{"compound": "Ti4Ta2O13", "space_group": "C2/c", "method": "r2SCANh", "remark": "without LO-TO splitting", "maximum zone-center phonon frequency (no LO-TO splitting) [cm^-1]": 979}
{"compound": "Sc2Pt2SnTe", "space_group": "I-42d", "method": "r2SCAN", "calculated lowest direct bandgap [eV]": 0.72}
{"compound": "KPbLaSn2Te5", "space_group": "R3m", "system": "temperature: 300", "method": "r2SCAN+rVV10", "lattice contribution to the thermal conductivity at 300 K, maximized over direction (Boltzmann equation, r2SCAN functional) [W/m·K]": 1.22, "directionally averaged lattice thermal conductivity κ_l at 300 K for a monoisotopic composition (Peierls–Boltzmann equation, r2SCAN) [W/m·K]": 1.04, "Γ_4ph/Γ_total of heat-carrying phonons at 300 K (r2SCAN, BTE) [%]": 12.1, "κ-weighted median phonon MFP (r2SCAN, BTE, 300 K) [nm]": 12.5, "BTE-calculated LTC along the a axis at 300 K using r2SCAN [W/m·K]": 1.22, "lattice thermal cond. κ_latt ∥ b (T = 300 K, r2SCAN, Boltzmann eq.) [W/m·K]": 1.22}
{"compound": "Al5 Co1 O18 Te3(102) surface", "space_group": "P4_2nm", "system": "spin polarization neglected", "method": "r2SCAN", "γ_surf [J m⁻²]": 1.72}
{"compound": "Hf3 Li1 N4", "space_group": "Pm-3m", "method": "r2SCAN", "current spin polarization (I_maj − I_min)/(I_maj + I_min) [%]": 0.00, "minimum plasma energy ħω_p over all directions [eV]": 5.35, "highest Drude plasma frequency along any direction [eV]": 5.35, "product of bulk resistivity and electron mean free path [10⁻¹⁶ Ω m²]": 17.7, "ρλ figure of merit along the optimum axis [10⁻¹⁶ Ω m²]": 17.7, "ρλ along the worst axis [10⁻¹⁶ Ω m²]": 17.7}
{"compound": "Zr5N4", "space_group": "Cmmm", "method": "r2SCAN", "total magnetic moment per atom [μB per atom]": 0.00}
{"compound": "B2 CoGa", "method": "r2SCAN", "compression modulus [GPa]": 186}
{"compound": "Mo1 O6 Ti1 Zn1(001) surface", "space_group": "P-42_1m", "method": "r2SCAN", "γ_surf [J m⁻²]": 0.49}
{"compound": "Hf7Te2S", "space_group": "R-3m", "method": "r2SCAN", "total magnetic moment per atom [μB per atom]": 0.00}
{"compound": "Ga2 Se5", "space_group": "Pnnm", "method": "r2SCANh", "calculated lowest direct bandgap [eV]": 1.91, "calculated band gap with SOC [eV]": 1.82, "D_calc [g/cm3]": 4.89, "energy relative to competing phases [meV/atom]": 39}
{"compound": "Cu1 Ge1 Sc1", "space_group": "P-62m", "system": "spin-orbit: if heavy", "method": "isotropic Eliashberg theory in r2SCAN", "T_c from the isotropic Eliashberg equations using r2SCAN with any SOC correction applied [K]": 0.0}
{"compound": "Cu2 Si1 Te3", "space_group": "Pnnm", "method": "HSE06", "ΔE_f [eV/atom]": -0.16}
{"compound": "Ga1 O12 Sc3 Zr3", "space_group": "R3", "method": "HSE06", "calculated lowest direct bandgap [eV]": 5.31, "calculated band gap with SOC [eV]": 5.28}
{"compound": "Bi1 Na1 Se2(110) surface", "space_group": "C2/c", "method": "r2SCAN+rVV10", "IP [eV]": 4.85}
{"compound": "LaTa7O19", "space_group": "Amm2", "method": "r2SCAN", "ΔE_f [eV/atom]": -3.16}
{"compound": "As3 In3 Te1 Zn1", "space_group": "R3m", "method": "G0W0 with spin-orbit coupling", "calculated VBM–CBM gap [eV]": 0.62}
{"compound": "In6GaSnO12", "space_group": "R-3", "method": "r2SCAN", "room-temperature resistivity [uOhm cm]": 13.5}
{"compound": "HgCdAs2P2", "space_group": "P41", "method": "r2SCAN", "D_calc [g/cm3]": 5.78, "energy relative to competing phases [meV/atom]": 39, "E_coh per atom [eV/atom]": 2.40}
{"compound": "Co2TaSn", "space_group": "Fm-3m", "method": "r2SCAN", "compression modulus [GPa]": 199}
{"compound": "Au1 Ba2 La1 O6", "space_group": "C2/m", "method": "r2SCAN", "D_calc [g/cm3]": 7.39, "energy relative to competing phases [meV/atom]": 12, "E_coh per atom [eV/atom]": 5.11}
{"compound": "Ga1 La1 O1 Sb1", "space_group": "R-3m", "system": "temperature: 300", "method": "Boltzmann equation in PET-MAD, on a structure that the potential relaxed and DFT didn't", "relative coherence contribution to the lattice thermal conductivity at 300 K (BTE, machine-learned potential) [%]": 2.53, "MLIP-BTE ratio of four-phonon to total scattering for heat-conducting modes at T = 300 K [%]": 6.5, "thermal-conductivity-weighted median phonon mean free path at 300 K from the BTE with a machine-learning interatomic potential [nm]": 50.6, "phonon thermal conductivity along a at 300 K from the BTE with MLIP force constants [W/m·K]": 6.33, "κ_L along b at 300 K (BTE, MLIP) [W/m·K]": 6.33, "c-axis phonon thermal conductivity κ_ph at T = 300 K (Boltzmann transport equation, MLFF) [W/m·K]": 5.24}
{"compound": "YAlO3", "space_group": "P63cm", "method": "r2SCAN", "mean atomic volume [Å³/atom]": 11.7, "expt.": "YAlO3 (P63/mmc): volume = 12.34 Å³/atom (diffraction)"}
{"compound": "WFe2B3", "space_group": "Cmcm", "method": "r2SCAN", "D_calc [g/cm3]": 10.13, "energy relative to competing phases [meV/atom]": 50, "E_coh per atom [eV/atom]": 6.24, "total density of states (TDOS) at E_F [per eV per atom]": 0.41}
{"compound": "Cs2AgTaTe4", "space_group": "P-1", "method": "r2SCAN+rVV10", "elastic shear modulus [GPa]": 8, "Young modulus [GPa]": 21}
{"compound": "Cd1 I1", "space_group": "Pnnm", "method": "r2SCAN+rVV10", "total magnetic moment per atom [μB per atom]": 0.00}
{"compound": "ScHfAu4", "space_group": "P4/mmm", "method": "r2SCAN", "total magnetic moment per atom [μB per atom]": 0.00}
{"compound": "In2 N1 P1", "space_group": "I-42d", "method": "HSEsol", "calculated lowest direct bandgap [eV]": 0.68, "D_calc [g/cm3]": 5.87, "energy relative to competing phases [meV/atom]": 240}
{"compound": "Mg2 Mn1 Nb2 O8(100) surface", "space_group": "C2/c", "method": "r2SCAN+U", "γ_surf [J m⁻²]": 1.07}
{"compound": "CaCrP2O7", "space_group": "Cc", "method": "PBEsol+U", "remark": "without LO-TO splitting", "maximum zone-center phonon frequency (no LO-TO splitting) [cm^-1]": 1179}
{"compound": "Mg3GaN3", "space_group": "P2/m", "system": "gap: HSE06, wavelength: 193, period: 100, width: 30, height: 150", "method": "Meep, on r2SCAN with the gap of HSE06", "wire-grid polarizer extinction ratio at 193 nm [dB]": 38.2, "wire-grid transmission for the passed polarisation at 193 nm [%]": 25}
{"compound": "Mg4 O5 V1", "space_group": "I4/mmm", "system": "temperature: 300", "method": "Boltzmann equation in r2SCAN+U", "mean phonon Γ/ω at 300 K (r2SCAN+U BTE) [%]": 0.75, "relative contribution of phonon coherences to the lattice thermal conductivity at 300 K (BTE, r2SCAN+U) [%]": 1.73}
{"compound": "Cd1 Pt5 Ra4", "space_group": "C2/m", "method": "r2SCAN with the coupling to phonons", "γ (r2SCAN) [mJ/(mol K²)]": 5.15}